{"formula": "tetragonal SnSi2Ge3", "sg": "I-4m2, no. 119", "case": "+0.75% biaxial strain in the (001) plane", "xc": "GFN1-xTB (tight binding)", "remark": "without LO-TO splitting", "highest phonon wavenumber at q = 0 (without LO–TO splitting) [cm-1]": 336}
{"formula": "tetragonal Al3PAs2", "sg": "I-4m2, no. 119", "xc": "DFT-PBEsol", "remark": "without LO-TO splitting", "highest phonon wavenumber at q = 0 (without LO–TO splitting) [cm-1]": 423}
{"formula": "monoclinic CSi2N4", "sg": "P2_1/m, no. 11", "xc": "GFN1-xTB (tight binding)", "remark": "without LO-TO splitting", "highest phonon wavenumber at q = 0 (without LO–TO splitting) [cm-1]": 1099}
{"formula": "rhombohedral sodium indate", "sg": "R-3m, no. 166", "case": "+1.6% biaxial strain in the (0001) plane", "xc": "DFT-PBE", "remark": "without LO-TO splitting", "highest phonon wavenumber at q = 0 (without LO–TO splitting) [cm-1]": 446}
{"formula": "cubic scandium mononitride", "case": "+2.25% shear strain between [001] and [110]", "xc": "PET-OMAD-S (machine-learned potential)", "remark": "without LO-TO splitting", "highest phonon wavenumber at q = 0 (without LO–TO splitting) [cm-1]": 348, "experiment": "ScN (Fm-3m): highest zone-centre phonon = 340.7 cm⁻¹ (film, spectroscopic ellipsometry)"}
{"formula": "orthorhombic PNbO4", "sg": "Cmmm, no. 65", "xc": "PET-OMat-S (machine-learned potential)", "remark": "without LO-TO splitting", "highest phonon wavenumber at q = 0 (without LO–TO splitting) [cm-1]": 791}
{"formula": "Mg3ZnO4", "sg": "C2/m", "xc": "DFT-PBE", "remark": "without LO-TO splitting", "highest phonon wavenumber at q = 0 (without LO–TO splitting) [cm-1]": 539}
{"formula": "trigonal Sn3SeTe2", "sg": "P-3m1, no. 164", "case": "at 4 GPa", "xc": "PET-OMAD-S (machine-learned potential)", "remark": "without LO-TO splitting", "highest phonon wavenumber at q = 0 (without LO–TO splitting) [cm-1]": 151}
{"formula": "trigonal In2Ga3AlN6", "sg": "P3m1, no. 156", "xc": "PET-OMAD-S (machine-learned potential)", "remark": "without LO-TO splitting", "highest phonon wavenumber at q = 0 (without LO–TO splitting) [cm-1]": 741}
{"formula": "trigonal lanthanum yttrium oxide", "sg": "P3m1, no. 156", "xc": "DFT-PBEsol", "remark": "without LO-TO splitting", "highest phonon wavenumber at q = 0 (without LO–TO splitting) [cm-1]": 492}
{"formula": "MnAg2Sn", "sg": "Fm-3m", "xc": "SevenNet-l3i5 (machine-learned potential)", "remark": "without LO-TO splitting", "highest phonon wavenumber at q = 0 (without LO–TO splitting) [cm-1]": 125}
{"formula": "tetragonal ordered GaP0.25As0.75", "sg": "P-4m2, no. 115", "xc": "DFT-PBEsol", "remark": "without LO-TO splitting", "highest phonon wavenumber at q = 0 (without LO–TO splitting) [cm-1]": 348}
{"formula": "trigonal ordered Sn0.375Ge0.375Si0.25", "sg": "P3m1, no. 156", "xc": "DFT-PBE", "remark": "without LO-TO splitting", "highest phonon wavenumber at q = 0 (without LO–TO splitting) [cm-1]": 364}
{"formula": "iron(II) selenide", "case": "sheet, -2% uniaxial strain along a shortest lattice vector", "xc": "DFT-PBE", "remark": "doubtful; without LO-TO splitting", "highest phonon wavenumber at q = 0 (without LO–TO splitting) [cm-1]": 335}
{"formula": "orthorhombic TaSb2VO10", "sg": "Amm2, no. 38", "xc": "CHGNet 0.3.0 (machine-learned potential)", "remark": "without LO-TO splitting", "highest phonon wavenumber at q = 0 (without LO–TO splitting) [cm-1]": 881}
{"formula": "NbZrC2", "sg": "P4/mmm", "xc": "rev-vdW-DF2", "remark": "without LO-TO splitting", "highest phonon wavenumber at q = 0 (without LO–TO splitting) [cm-1]": 622}